First-principles data

When chalcopyrite BeSiAs2 (I-42d) is calculated with r2SCAN, the enthalpy of formation is -0.30 eV atom⁻¹.
When the (10-2) N₉Zr₇ surface (C2/m, No. 12) is calculated with r2SCAN, the vacuum work function is 4.04 eV.
We ran r2SCAN on B₂InIrO₆ (R-3, No. 148) and found that its compression modulus is 203 GPa.
When AgO₄₀Sc₁₅Se₈ (P1, No. 1) is calculated with HSE06, the calculated energy band gap is 2.56 eV.
We ran HSE06 on α-GeSe (Pnma) and found that its calculated smallest direct gap is 0.37 eV. As measured, GeSe (Pnma) has a smallest direct gap of 1.15 eV (single crystal, room-temperature absorption).
We ran r2SCAN on Al₅N₉Sn₇Ti₁₈ (Amm2, No. 38) and found that its enthalpy of formation is -1.12 eV atom⁻¹.
We ran HSE06 on CsMo₃S₂Se₆Ta (P-6m2, No. 187) and found that its calculated energy band gap is 1.89 eV.
We ran r2SCAN on ScSbO2 (R-3m) and found that its volumetric mass density is 5.45 g cm⁻³, its energy above the convex hull of competing phases is 180 meV atom⁻¹, its E_coh is 5.59 eV atom⁻¹ and its N(E_F) is 0.11 per eV per atom.
We ran DD-RSH-CAM with spin-orbit coupling on AgBaP (P6₃/mmc, No. 194) and found that its calculated smallest vertical gap relative to the band gap E_g, both from DD-RSH-CAM is 0.30 eV.
We ran r2SCAN+rVV10 on Cs₂F₄Sr (Pbam, No. 55) and found that its enthalpy of formation is -3.46 eV atom⁻¹.
When Ga₃Ge₂O₁₄SbSr₃ (P321, No. 150) is calculated with r2SCAN, the volumetric mass density is 5.11 g cm⁻³, the energy above the convex hull of competing phases is -38 meV atom⁻¹ and the E_coh is 5.13 eV atom⁻¹.
When the (010) AsSc₂Si surface (Cmcm, No. 63) is calculated with r2SCAN, the vacuum work function is 4.33 eV.
When AlAu₆Li₅ (P2/m, No. 10) is calculated with r2SCAN, the volume per atom is 15.0 A^3/atom.
We ran r2SCAN on CuErGe (P6₃mc, No. 186) (remark: 4f moments left out) and found that its total magnetic moment per atom is 0.00 μB per atom.
When Mn₂Si₃ (P-4c2, No. 116) is calculated with r2SCAN, the largest atom-resolved magnetic moment is 2.46 μB, the magnetization is 0.37 T, the abs((N_↑ − N_↓)/(N_↑ + N_↓)) at E_F is 100 % and the E(lowest non-FM order) − E(FM) is 18 meV per magnetic atom.
We ran r2SCAN on Ga₂Ni₆O₇ (Fm-3m, No. 225) (remark: the magnetic order is undecided) and found that its largest atom-resolved magnetic moment is 1.36 μB, its magnetization is 0.00 T and its abs((N_↑ − N_↓)/(N_↑ + N_↓)) at E_F is 0.00 %.